Computed values

CdMgO8W2 (P2, #3); optB88-vdW; calculated direct band gap 3.037 eV
Ge2O8SiSn (Cmm2, #35); HSE06@PBE; calculated direct band gap 3.202 eV
beta-Ga2Se3 (Cc, #9), -2.25% biaxial strain in the (001) plane, other dimensions held; HSE06@PBE; calculated direct band gap 2.034 eV; vs experimental value: unstrained Ga2Se3 (Cc): band gap = 2.28 eV (optical absorption edge)
Br2Cl2NaSb (Pm, #6); r²SCAN+D4; calculated direct band gap 2.415 eV
Bi2CdS4 (I-42d, #122); DFT (LDA); calculated direct band gap 1.245 eV
PbSiCl6 (P312), +2.25% shear strain between [11-20] and [0001]; PBEsol+SOC; calculated direct band gap 3.343 eV
GeO4Si (Cmmm, #65), -1.5% biaxial strain in the (001) plane; GLLB-SC; calculated direct band gap 5.619 eV
GaInSe2 (P-3m1, #164); HSE06@PBE; calculated direct band gap 1.028 eV
CuAu-ordered AsGa2P; rSCAN; calculated direct band gap 1.296 eV; vs experimental value: GaP0.5As0.5 (alloy, F-43m): smallest direct gap = 2.04 eV (polycrystal, 1e+17 carriers per cm³, 300 K, electroreflectance)
CsCl-type TlBr (Pm-3m); GW (G0W0@PBE); calculated direct band gap 3.101 eV; vs experimental value: smallest direct gap = 3.05 eV (optical)
AsBGaN (P-6m2, #187), on the lattice of AlBNAs; HSE06@PBE; calculated direct band gap 1.040 eV
InN2Sc (P3m1, #156); GW (G0W0@PBE); calculated direct band gap 2.162 eV